r2SCAN gives a substitutional Co impurity at the Ge site (Co_Ge) in kesterite-type copper zinc germanium sulfide (1 out of 5) a cell parameter a of 5.294 angstrom, a c lattice constant of 10.52 angstrom, a mean dopant-site bond length (CN = 4) of 2.231 angstrom and a lattice volume change on a per-atom basis of -0.558 %. HSE06 predicts that tetragonal Mg₂AgAlS₄ (No. 121) has a cell parameter a of 5.726 angstrom and a c lattice constant of 10.76 angstrom. r2SCAN gives hexagonal Ti₂Ta₃Ge₃ (No. 193) a cell parameter a of 7.576 angstrom and a c lattice constant of 5.172 angstrom. r2SCAN predicts that hexagonal LaPdSi (No. 194) has a cell parameter a of 4.239 angstrom, a c lattice constant of 8.698 angstrom, a mass density of 6.708 g cm⁻³, a mean nearest-neighbour distance of 2.723 angstrom and a shortest interatomic distance of 2.447 angstrom. r2SCAN predicts that orthorhombic Ni₃Sn₂In (No. 63) has a cell parameter a of 11.89 angstrom, a b-axis lattice constant of 6.843 angstrom, a c lattice constant of 5.049 angstrom, a mass density of 8.541 g cm⁻³, a mean nearest-neighbour distance of 2.566 angstrom and a mean interatomic distance between indium and its 6 nearest neighbouring atoms of 2.646 angstrom. PBEsol gives a film with its surfaces parallel to the (112̄0) planes of CaLa₂P (thickness: approx. 8 Å, indexing: ordered cell) a cell parameter a of 6.951 angstrom, a b-axis lattice constant of 10.37 angstrom, a mean nearest-neighbour distance of 3.012 angstrom and a separation of the outermost nuclei along the surface normal of 6.099 angstrom. r2SCAN predicts that Hg substituting for Al in In2CrAlO6 (R3) (1 in 4) has a cell parameter a of 5.269 angstrom, a c lattice constant of 13.76 angstrom, a mean dopant-site bond length (CN = 6) of 2.269 angstrom and a lattice volume change on a per-atom basis of 4.248 %. r2SCAN gives trigonal Mo₂Ru₃Ni (No. 156) a cell parameter a of 2.721 angstrom, a c lattice constant of 12.89 angstrom, a mass density of 11.12 g cm⁻³, a mean nearest-neighbour distance of 2.632 angstrom and a shortest interatomic distance of 2.570 angstrom. PBEsol predicts that monoclinic ordered In₀.₆₂₅Al₀.₃₇₅Sb (No. 8) has a cell parameter a of 7.820 angstrom, a b-axis lattice constant of 4.515 angstrom and a c lattice constant of 29.57 angstrom. r2SCAN predicts that a substitutional Sn impurity at the Ga site (Sn_Ga) (9-fold site) in hexagonal Hf₃Co₂Ga₄ (No. 174) (dopant: Sn, 8.33%) has a cell parameter a of 6.595 angstrom, a c lattice constant of 3.818 angstrom, a mean dopant-site bond length (CN = 9) of 2.830 angstrom and a lattice volume change on a per-atom basis of 2.144 %. r2SCAN gives N substituting for B in Co2B (I4/mcm) (1 in 8) a cell parameter a of 4.902 angstrom, a c lattice constant of 4.309 angstrom, a mean dopant-site bond length (CN = 10) of 2.149 angstrom and a lattice volume change on a per-atom basis of 0.348 %. When Ba3Fe3Si2TaO14 (P321) is measured, a = 8.523, c = 5.235 Å (295 K, X-ray powder diffraction). r2SCAN gives Ba3Fe3Si2TaO14 (P321) (remark: not the ground state) a cell parameter a of 8.581 angstrom and a c lattice constant of 5.238 angstrom. r2SCAN predicts that tetragonal ordered Sn₀.₁₂₅Ge₀.₆₂₅Si₀.₂₅ (No. 82) has a cell parameter a of 5.721 angstrom, a c lattice constant of 11.41 angstrom, a mass density of 4.786 g cm⁻³, a mean nearest-neighbour distance of 2.438 angstrom and a mean interatomic distance between germanium and its 4 nearest neighbouring atoms of 2.478 angstrom. r2SCAN+D3(BJ) gives a substitutional Y impurity at the Ta site (Y_Ta) (site 3 of 3) in 4H(a)-tantalum diselenide (dopant: Y, 25%) a cell parameter a of 3.509 angstrom, a c lattice constant of 26.14 angstrom, a mean dopant-site bond length (CN = 6) of 2.802 angstrom and a lattice volume change on a per-atom basis of 5.303 %. r2SCAN predicts that a substitutional Bi impurity at the Se site (Bi_Se) in cubic Be₃ZnSe₄ (No. 215) (1 out of 32) has a cell parameter a of 5.314 angstrom, a mean dopant-site bond length (CN = 4) of 2.501 angstrom and a lattice volume change on a per-atom basis of 1.190 %. In the lab, YbPdBi (F-43m) shows a = 6.59 Å (MgAgAs type). r2SCAN gives half-Heusler YbPdBi a cell parameter a of 6.703 angstrom.